Calculated properties

Compound, Space group, System, Theory, Remark, Result, lab value
Cu3Ni3Sn2, Fmmm, +1.5% biaxial strain in the (100) plane, optB88-vdW, -, N(E) within ~0.2 eV of EF 0.553 states/eV per atom, -
LiNi2Si, Fm-3m, -, HSE12s+SOC, -, volume 10.2 Å^3/atom, -
ordered Al1.5In0.5S3, Cm, (001)-plane biaxial strain: +3%, PBEsol, without LO-TO splitting, highest phonon wavenumber at q = 0 (without LO–TO splitting) 498 cm⁻¹, -
Mg4HgTe5, R3m, -, MACE-MPA-0 (machine-learned potential), -, volume 35.0 Å^3/atom, -
CHf3Zr, Pm-3m, -, LDA, -, K0 155 GPa, -
Nb6PdPt, Pm-3, -, LDA, -, ΔEf -0.30 eV per atom, -
NiPb2Sn2, Immm, -, r²SCAN, -, N(E) within ~0.4 eV of EF 0.497 states/eV per atom; highest Γ-point phonon frequency of the simulation cell 194.1 cm⁻¹, -
KScS2, P-3m1, -, HSE06, -, volume 23.3 Å^3/atom, "KScS2 (R-3m): volume 22.76 Å³/atom (292 K, diffraction)"
Co3Mo2Ni, P-6m2, -, r²SCAN, -, N(E) within ~0.2 eV of EF 0.921 states/eV per atom; spin polarization P close to the Fermi level -34.41 %; largest local spin magnetic moment μ_spin 1.653 μ_B, -
MnS2, R-3m, "biaxially strained by +3.6% in the (0001) plane, cell otherwise fixed", r2SCAN+rVV10, -, mean NN distance 2.370 angstrom; distance from sulfur to the closest atom in its first coordination shell 2.370 angstrom; longest S bond length in the first coordination shell 2.370 angstrom, -
h-BN, P63/mmc, -0.75% uniaxial strain along [1-100], LDA, -, calculated smallest valence-to-conduction band gap at the same k-point 4.507 eV, "BN (hexagonal layered, P63/mmc): smallest direct gap 6.36 eV (film, 300 K, photocurrent excitation spectroscopy)"
KSr3Zn2, P4mm, -, PBEsol, -, N(E) within ~0.2 eV of EF 0.860 states/eV per atom; shear modulus (VRH average) 9.82 GPa; isotropic Young's modulus in the Voigt–Reuss–Hill (VRH) scheme 24.08 GPa; stiffness matrix element C11 34.97 GPa; stiffness matrix element C12 4.92 GPa; stiffness matrix element C13 7.59 GPa, -
Au2CaS4Si, Pmn21, -, PBEsol, -, shear modulus (VRH average) 13.01 GPa; isotropic Young's modulus in the Voigt–Reuss–Hill (VRH) scheme 35.43 GPa; Poisson's ratio (Voigt–Reuss–Hill average) 0.362; polycrystalline longitudinal sound velocity 3.278 km/s; transverse acoustic velocity vT in polycrystalline form 1.526 km/s, -
AuInPd2, I4/mmm, -, PET-OMAD-S (machine-learned potential), -, ΔEf -0.44 eV per atom, -
Ba2Nb2O7, C2/m, [010] axis strained uniaxially by +1.5%, LDA, -, volume 19.4 Å^3/atom, -
CdS3SeZn3, Amm2, -, PBEsol, -, volume 21.3 Å^3/atom, -
C2CsF2O6Rb5, Pm, -, PBEsol, -, volume 19.0 Å^3/atom, -
C2PV4Zn, P-6m2, -, r²SCAN, -, N(E) within ~0.2 eV of EF 0.442 states/eV per atom, -
MgHg2S3, Imm2, -, PBEsol, -, lowest optical-branch frequency at the BZ center (negative for an imaginary mode) 28.16 cm⁻¹; mean κ_lat (T = 300 K) 1.596 W/m-K; direction-averaged lattice contribution to the thermal conductivity at 300 K with every element isotopically pure 1.611 W/m-K, -
PtTa, Pmma, -, r²SCAN, -, volume 16.2 Å^3/atom, -
ScNb2B6, P6/mmm, -, PET-OMat-S (machine-learned potential), -, stiffness matrix element C44 240.2 GPa; Poisson's ratio (Voigt–Reuss–Hill average) 0.144; polycrystalline longitudinal sound velocity 9.611 km/s; transverse acoustic velocity vT in polycrystalline form 6.200 km/s; Debye temperature ΘD from the average sound velocity 958.6 K, -
BaCu2In, R-3m, -, PBEsol, -, ΔEf -0.15 eV per atom, -
AsBr2Cl4Cs2Na, I4/mmm, -, MS-B86bl, -, ΔEf -1.37 eV per atom, -
Mn2P, P4/nmm, -, HSE06, not the ground state; doubtful, K0 71 GPa, -